Calculated properties

rev-vdW-DF2 run on monoclinic Ta2 Te3 (C2/m) finished: mean atomic volume = 26.2 Å³/atom [measured: volume = 25.83 Å³/atom (diffraction)]
r2SCAN meta-GGA run on Mo4TcSiB2 (I4/mcm) finished: mean atomic volume = 12.4 Å³/atom
r²SCAN+rVV10 run on triclinic Br2 Cl4 Si1 (P1) finished: mean atomic volume = 30.2 Å³/atom
r2SCAN meta-GGA run on triclinic Rh7 Zr11 (P1) finished: mean atomic volume = 19.2 Å³/atom